Computed values

When antiperovskite Cr3GaN in Pm-3m, No. 221 (double counting: following, bands: pbesol, kelvin: 600) is calculated with PBEsol+DMFT at 600 K, the share of the density of states projected onto magnetic ions at the poorer gap edge in dynamical mean-field theory (0 if there is no gap or a wide band sets it) is 0.00 %.
We ran r2SCAN+U on FeVO4 in I4_1md, No. 109 and found that its E_form is -1.98 eV/atom. Experiment gives FeVO4 (P-1) a formation enthalpy of -277.72 kcal/mol, or -2.0072 eV/atom (298 K).
We ran a learned potential, at 300 K with vibrations, on a structure that the potential relaxed and DFT didn't on sulvanite Cu3NbS4 in P-43m, No. 215 and found that its volume at 300 K from a machine-learned potential including vibrational effects is 20.73 Å³ per atom. Measurements on it find a volume of 20.80 Å³/atom (294 K, diffraction).
We ran DFT (r2SCAN) on Hf2Zr2O in P-3, No. 147 and found that its incompressibility is 137 GPa.
We ran hybrid DFT (HSE06) on CaCu2S2 in P-3m1 and found that its calculated Eg (direct) is 2.42 eV.
We ran DFT (r2SCAN) on CaAu3Si in P4/nmm, No. 129 and found that its average volume per atom is 20.4 Å³ per atom.
We ran G0W0 from r2SCAN on orthorhombic Ca2Ge and found that its calculated minimum direct gap minus fundamental gap from G0W0, excluding exciton binding is 0.00 eV.
We ran HSE06+D3 on CrOF in Pmn21 and found that its calculated Eg (direct) is 3.92 eV, its crystal density is 4.66 g/cm^3 and its energy relative to competing phases is 85 meV per atom.
When Cu4O3 in I41/amd is calculated with DFT (r2SCAN), the modulus of rigidity is 23.1 GPa and the Young's modulus (Y) is 66 GPa.
We ran r2SCAN+U on Magnéli phase V8O15 and found that its crystal density is 4.65 g/cm^3, its energy relative to competing phases is 3 meV per atom and its total DOS at the Fermi energy is 0.06 per eV per atom.
We ran DFT (r2SCAN) on CuCdAlS3 in Cm, No. 8 and found that its magnetic moment per atom is 0.00 μ_B/atom.
When NaWO3 in Pm-3m is calculated with DFT (r2SCAN), the modulus of rigidity is 114 GPa and the Young's modulus (Y) is 294 GPa.
We ran DFT (r2SCAN) on FeCrO3 in R-3 and found that its E_form is -2.07 eV/atom.
We ran the RPA on the bulk modulus (on r2SCAN's orbitals) on Sc2Ni2Si3 in Cmcm and found that its B0 (RPA) is 137 GPa.
When PaO2 in Fm-3m, No. 225 is calculated with DFT (r2SCAN), the modulus of rigidity is 111 GPa and the Young's modulus (Y) is 284 GPa.
We ran DFT (r2SCAN) on VGe2 in P6_222, No. 180 and found that its E_form is -0.13 eV/atom.
When HfGaGe in Cmcm, No. 63 is calculated with DFT (r2SCAN), the crystal density is 10.06 g/cm^3, the energy relative to competing phases is 19 meV per atom, the cohesive energy per atom is 4.85 eV/atom and the total DOS at the Fermi energy is 0.36 per eV per atom.
When BaMg2Sb2 in P-3m1, No. 164 is calculated with r2SCAN+rVV10, the crystal density is 4.44 g/cm^3, the energy relative to competing phases is -112 meV per atom and the cohesive energy per atom is 3.25 eV/atom. In experiments on it, the density is 4.47 g/cm³ (Al2CaSi2 type, X-ray density).
We ran derived from the RPA on formation and cohesion (on r2SCAN's orbitals) on zircon-type TaBO4 and found that its RPA formation energy per O atom is -4.35 eV.
We ran r2SCAN+rVV10 on the (130) facet of Ca3Bi2O in Cmcm, No. 63 and found that its surface formation energy is 0.70 J m⁻².
We ran r2SCAN+rVV10 on NaInO2 in R-3m, No. 166 and found that its magnetic moment per atom is 0.00 μ_B/atom.
When spinel Ni2GeO4 is calculated with r2SCAN+DMFT at 600 K, paramagnetic, the largest DMFT instantaneous local moment m_inst along the spin quantisation axis is 1.91 μ_B, the largest long-lived local moment of the paramagnet along a single axis from dynamical mean-field theory is 1.88 μ_B and the PM-phase electronic gap within DMFT is 4.4 eV.
We ran the RPA on formation and cohesion (on r2SCAN's orbitals) on LiBeAs in P4/nmm, No. 129 and found that its RPA cohesive energy is 3.07 eV/atom and its RPA-calculated E_form is -0.585 eV/atom.
We ran DFT (r2SCAN) on ordered Ge0.125Si0.875 in P-43m, No. 215 and found that its calculated bandgap is 0.59 eV.